Computed values

Pd7B3 (P6_3mc, No. 186) | r²SCAN | volume: 12 Å³ per atom
Al2Ge4O11 (P-1) | r2SCAN+rVV10 | volume: 13 Å³ per atom
MgRhP (P2_1/c, No. 14) | r2SCAN+rVV10 | volume: 15 Å³ per atom
PbGe3Te4 (R3m, No. 160) | r2SCAN+rVV10 | volume: 30 Å³ per atom
gamma-tellurium dioxide | r²SCAN | volume: 16 Å³ per atom [measured: volume 15.23 Å³/atom (diffraction)]
α-NaVO2 | r2SCAN+U | volume: 10 Å³ per atom
In4SnSe4 (Pa-3, No. 205) | r2SCAN+rVV10 | volume: 29 Å³ per atom
Mg2HgZn2Se5 (I-4m2) | r2SCAN+rVV10 | volume: 25 Å³ per atom
Ba2Ag3Ga (Imm2, No. 44) | r2SCAN+rVV10 | volume: 29 Å³ per atom
NaGdPd2F8 (I422, No. 97) | r²SCAN | volume: 13 Å³ per atom
HgGeTeO6 (P312) | r²SCAN | volume: 12 Å³ per atom
Sc2PdAl (Fm-3m, No. 225) | r²SCAN | volume: 19 Å³ per atom
Cd3BeSe4 (I-42m) | r2SCAN+rVV10 | volume: 25 Å³ per atom
Ge5Te6 (R-3m, No. 166) | r2SCAN+D4 | volume: 28 Å³ per atom
Ti2CdN (P6_3/mmc, No. 194) | r²SCAN | volume: 14 Å³ per atom
AgTa3O8 (P2_1/c, No. 14) | r²SCAN | volume: 12 Å³ per atom
SrNdGaO4 (I4mm, No. 107) | BEEF-vdW | volume: 14 Å³ per atom
nickel disilicide (Fm-3m, No. 225) | r²SCAN | volume: 13 Å³ per atom [measured: volume 13.17 Å³/atom (diffraction)]
cubic scandia | r²SCAN | volume: 12 Å³ per atom [measured: volume 11.80 Å³/atom (diffraction)]
AuTa3O8 (Ibam) | r²SCAN | volume: 11 Å³ per atom
Hf4GaSi (P4/mcc) | r²SCAN | volume: 19 Å³ per atom
CoIr3 (I4/mmm, No. 139) | r²SCAN | volume: 14 Å³ per atom
Ca2Ga2SiO6(OH)2 (I-42m, No. 121) | r²SCAN | volume: 12 Å³ per atom [measured: Ca2Ga2SiO6(OH)2 (I-4): volume 11.89 Å³/atom (diffraction)]
MgTiFeRu2Rh3B2 (P2/m) | r²SCAN | volume: 13 Å³ per atom
La2Te (Pnma, No. 62) | r2SCAN+rVV10 | volume: 34 Å³ per atom
Ag2SnSeS2 (Cmc2_1, No. 36) | HSE06+D3 | volume: 25 Å³ per atom
B4 magnesium selenide | r2SCAN+rVV10 | volume: 26 Å³ per atom
LiNiTiO4 (Imma, No. 74) | r2SCAN+U | volume: 10 Å³ per atom
MgV4O10 (P-1, No. 2) | HSE | volume: 12 Å³ per atom
Cd3O(OH)4 (P-3m1, No. 164) | r2SCAN+D4 | volume: 10 Å³ per atom
Nd2O2(O2) (C2/m) | r²SCAN | volume: 15 Å³ per atom
SrPd4Sb2 (I4/mcm) | r2SCAN+rVV10 | volume: 20 Å³ per atom